Computed values

Formula & Space group & Case & Functional & Remark & Result & lab value \\
\hline
Ta$_2$TiC$_3$ & P$\bar{3}$m1 & -1.2% [0001] uniaxial strain & DFT-PBE & - & average Poisson strain 0.291 % & - \\
zirconium titanate (ZrTiO$_4$) & Cmmm & -0.75% [001] uniaxial strain & PET-MAD-S 1.6+D3(BJ) (machine-learned potential) & - & atomic volume 11.5 Å^3/atom & - \\
titanium(III) nitride (TiN) & - & - & DFT-PBE & - & heat of formation -1.74 eV atom⁻¹ & formation enthalpy = -337.86 kJ/mol (298 K) \\
SnSiC$_2$ & P$\bar{4}$m2 & - & DFT-PBE & - & minimum optical phonon frequency ω$_{min}$ at the Γ point (imaginary modes negative) 230.8 cm⁻¹; average high-frequency dielectric constant 8.552; polarization-averaged long-wavelength refractive index 2.924; birefringence Δn (n$_e$ − n$_o$) 0.045 & - \\
tetragonal tungsten silicide & I4/mmm & - & DFT-PBE & - & atomic volume 13.7 Å^3/atom & volume = 13.48 Å³/atom (diffraction) \\
Ge3N4 & Fd-3m & on the lattice of Si3N4 & DFT-PBE & - & computed band-gap energy 2.83 eV & - \\
elemental tin (Sn) & Fm$\bar{3}$m & - & DFT-PBEsol & - & incompressibility 56 GPa & Sn (β, I41/amd): bulk modulus = 58.2 GPa (293 K) \\
Ta$_3$WO$_8$ & Cmmm & - & DFT (r2SCAN) & - & DOS within ~0.4 eV of E$_F$ 0.396 states/eV per atom & - \\
Ti$_3$V$_2$N$_5$ & Immm & -1.5% [100] uniaxial strain & DFT-PBEsol & - & DOS within ~0.2 eV of E$_F$ 0.603 states/eV per atom; strain energy 2.775 meV/atom; uniaxial stress (tension positive) -6.488 GPa & - \\
LiCaSb & P4/nmm & under biaxial strain of +2% in the (001) plane & DFT-PBEsol & without LO-TO splitting & highest optical phonon frequency at Γ 374 cm⁻¹ & - \\
Fe2CoPt2Ru3 & Pmm2 & - & DFT-PBEsol & - & atomic volume 12.9 Å^3/atom & - \\
GeO2 & I41/amd & - & PET-MAD-S 1.6+D3(BJ) (machine-learned potential) & - & atomic volume 10.2 Å^3/atom & GeO2 (P42/mnm): volume = 9.26 Å³/atom (diffraction) \\
Mg$_5$ZnO$_6$ & C2/m & under biaxial strain of +1% in the (001) plane & rigid-ion Morse (force field) & - & atomic volume 9.6 Å^3/atom & - \\
Lu2SiO5 & P21/c & -1.5% biaxial strain in the (001) plane & DFT-PBE & - & CBM effective mass 0.50 m₀ & - \\
HfPtGe & F$\bar{4}$3m & in the unit cell of TiPtGe & DFT (LDA) & without LO-TO splitting & highest optical phonon frequency at Γ 224 cm⁻¹ & - \\
NiAs-type titanium monoantimonide & P6$_3$/mmc & +2% [0001] uniaxial strain & DFT-PBEsol & - & average Poisson strain -0.899 % & - \\